Simulation summary

* ZrPI, neutral Zr-site vacancy in a sheet, 36 atoms per supercell: r2SCAN+rVV10 (remark: doubtful) electron affinity 5.07 eV
* α-GeSe, 2D slab, 3 monolayers: rev-vdW-DF2 electron affinity 3.81 eV; vs measured: GeSe (Pnma): electron affinity 4.27 eV (ionisation energy less the band gap)
* Hf3Se5S, sheet: GGA-PBE electron affinity 4.96 eV
* NbReS$_{4}$, 2D slab: GGA-PBE electron affinity 4.34 eV
* InBiSb$_{4}$Se$_{6}$Te$_{3}$, 2D slab: r²SCAN (remark: doubtful) electron affinity 4.74 eV
* Li$_{3}$Cl$_{2}$I(1 0 0) surface in I4/mmm, 9.7-Å-thick slab: LAK (remark: doubtful: the cell's symmetry or starting geometry may have kept it from a lower structure) electron affinity 1.74 eV
* tetragonal Cu$_{2}$CdGeSe$_{4}$(1 0 0) surface, 5.7-Å-thick slab: GGA-PBE electron affinity 4.25 eV
* WMo$_{3}$S$_{8}$ in Cm, 2D slab, 2 monolayers: LDA (remark: doubtful) electron affinity 4.47 eV
* Sc2InAl3N6 in P31m, (10-10) surface, 4.9 Å film: GGA-PBEsol electron affinity 2.75 eV
* marcasite-type OsP$_{2}$(0 1 0) surface, 14.7-Å-thick slab: r²SCAN electron affinity 4.86 eV
* Si$_{2}$GeSn(11$\bar{2}$0) surface in R3m, 6.1-Å-thick slab passivated with hydrogen: revPBE electron affinity 3.12 eV
* SnO$_{2}$(1 0 0) surface in I4/m, 10.7-Å-thick slab: GGA-PBEsol electron affinity 6.44 eV; vs measured: SnO2 (P42/mnm): electron affinity 4.3 eV
* MgSnI$_{6}$, 2D slab: HSE electron affinity 5.31 eV
* cubic SrF2 in Fm-3m, (111) surface, 13.3 Å film: HSEsol electron affinity 1.06 eV
* SnBiSbTe$_{4}$ in R3m, 2D slab, 2 monolayers: optB88-vdW (remark: doubtful) electron affinity 4.34 eV
* Hf$_{3}$ZrS$_{4}$Se$_{4}$ in P3m1, 2D slab, 2 monolayers: LDA (remark: doubtful) electron affinity 5.47 eV